{"formula": "Pb3SnTe4", "sg": "P4/mmm", "case": "(110) surface, atoms: as cut", "xc": "r2SCAN+rVV10", "semilocal ionization energy [eV]": 4.07, "electron affinity (semilocal DFT) [eV]": 3.69}
{"formula": "rhombohedral aluminum carbide", "sg": "R-3m", "case": "(0001) surface, atoms: as cut", "xc": "r2SCAN+rVV10", "semilocal ionization energy [eV]": 3.65, "electron affinity (semilocal DFT) [eV]": 1.97}
{"formula": "Sr2Ge (distrontium germanide)", "sg": "Pnma", "case": "(010) surface, atoms: as cut", "xc": "r2SCAN+rVV10", "semilocal ionization energy [eV]": 3.51, "electron affinity (semilocal DFT) [eV]": 2.90}
{"formula": "BaCd(SeO3)2", "sg": "Pnma", "case": "(001) surface", "xc": "r2SCAN", "semilocal ionization energy [eV]": 6.13, "electron affinity (semilocal DFT) [eV]": 2.42}
{"formula": "orthorhombic magnesium germanium nitride", "sg": "Pna21", "case": "(010) surface, atoms: as cut, against: GaN", "xc": "r2SCAN", "semilocal ionization energy [eV]": 5.90, "electron affinity (semilocal DFT) [eV]": 2.56}
{"formula": "KDyTe2", "sg": "R-3m", "case": "(10-14) surface, atoms: as cut", "xc": "r2SCAN+rVV10", "remark": "4f levels left out", "semilocal ionization energy [eV]": 4.48, "electron affinity (semilocal DFT) [eV]": 2.93}
{"formula": "CdI2-type hafnium disulfide", "case": "(0001) surface", "xc": "r2SCAN+D3", "semilocal ionization energy [eV]": 6.51, "electron affinity (semilocal DFT) [eV]": 5.16}
{"formula": "Lu2Se2S", "sg": "Fddd", "case": "(100) surface", "xc": "r2SCAN+rVV10", "semilocal ionization energy [eV]": 5.60, "electron affinity (semilocal DFT) [eV]": 4.05}
{"formula": "Pb2BrClF2", "sg": "P4/nmm", "case": "(110) surface", "xc": "r2SCAN+rVV10", "semilocal ionization energy [eV]": 6.63, "electron affinity (semilocal DFT) [eV]": 3.46}
{"formula": "beta-Ga2O3", "sg": "C2/m", "case": "(100) surface", "xc": "r2SCAN+rVV10", "semilocal ionization energy [eV]": 7.32, "electron affinity (semilocal DFT) [eV]": 4.27, "measured": "electron affinity 4 eV (single crystal, (100) face, photoemission spectroscopy)"}
{"formula": "HoCuSeS", "sg": "P3m1", "case": "(11-20) surface", "xc": "r2SCAN+rVV10", "remark": "4f levels left out", "semilocal ionization energy [eV]": 4.58, "electron affinity (semilocal DFT) [eV]": 3.14}
{"formula": "La2MgNiO6", "sg": "R-3", "case": "(01-12) surface, against: InP", "xc": "r2SCAN+U+rVV10", "remark": "a learned potential puts a cut that couldn't be used 0.49 J/m² lower", "semilocal ionization energy [eV]": 5.10, "electron affinity (semilocal DFT) [eV]": 3.43, "ΔE_c relative to InP without a hybrid functional [eV]": 0.89, "E_v(InP) − E_v at the semilocal DFT level [eV]": -0.28, "lowest charge injection barrier from InP with no hybrid-functional correction [eV]": -0.28}
{"formula": "pyrochlore yttrium dititanate", "case": "(110) surface, atoms: as cut", "xc": "r2SCAN+rVV10", "semilocal ionization energy [eV]": 5.81, "electron affinity (semilocal DFT) [eV]": 2.51}
{"formula": "ilmenite sodium bismuthate", "case": "(01-12) surface", "xc": "r2SCAN+rVV10", "semilocal ionization energy [eV]": 7.36, "electron affinity (semilocal DFT) [eV]": 5.64}
{"formula": "AlSb (aluminum antimonide)", "sg": "F-43m", "case": "(110) surface", "xc": "r2SCAN+rVV10", "semilocal ionization energy [eV]": 5.06, "electron affinity (semilocal DFT) [eV]": 3.62, "measured": "ionisation energy 5.22 eV (single crystal, (110) face, 2e+17 carriers per cm³, 300 K, p-type, photoemission threshold), electron affinity 3.65 eV (single crystal, (110) face, photoelectric threshold minus gap)"}
{"formula": "LaWBO6", "sg": "P21", "case": "(100) surface, atoms: as cut", "xc": "r2SCAN+rVV10", "semilocal ionization energy [eV]": 8.28, "electron affinity (semilocal DFT) [eV]": 3.92}